| compound | symmetry | case | theory | result | expt. |
|---|---|---|---|---|---|
| CdLaAuGa | F4̄3m | - | hybrid DFT (HSE06) | formation enthalpy -0.59 eV/atom | - |
| Hg₃STe₂ | Imm2 | - | DFT (LDA) | formation enthalpy -0.16 eV/atom | - |
| GeO₂ | Ima2 | +1% uniaxial strain along [100] | DFT (r2SCAN) | total (electronic + ionic) dielectric constant 4.2 | unstrained GeO2 (P42/mnm): static permittivity 14.5 (single crystal, in the basal plane, infrared reflectance) |
| NiPtAl₂ | P4/mmm | - | DFT (PBEsol) | electronic density of states near the Fermi level (within about 0.2 eV) 0.415 states/eV per atom; Fermi velocity averaged over the Fermi surface 6.594 10⁵ m/s | - |
| PtNiSi2 | Pmc21 | on the lattice of CoNiSi2 | DFT (r2SCAN) | ⟨d_NN⟩ 2.237 Å; avg. NN distance at the Pt site (6 neighbors) 2.422 Å | - |
| Pt2Ni2CuRu3 | Fmmm | +1% biaxial strain in the (001) plane | PET-MAD-S 1.6 (machine-learned potential) | lowest zone-center optical phonon frequency (negative if imaginary) 38.98 1/cm | - |
| Zr6MoSn | Pm-3 | - | DFT (r2SCAN) | average volume per atom 21.6 Å³ per atom | - |
| CaRhO₆Br | P312 | - | AM05 | lowest zone-center optical phonon frequency (negative if imaginary) 172.8 1/cm | - |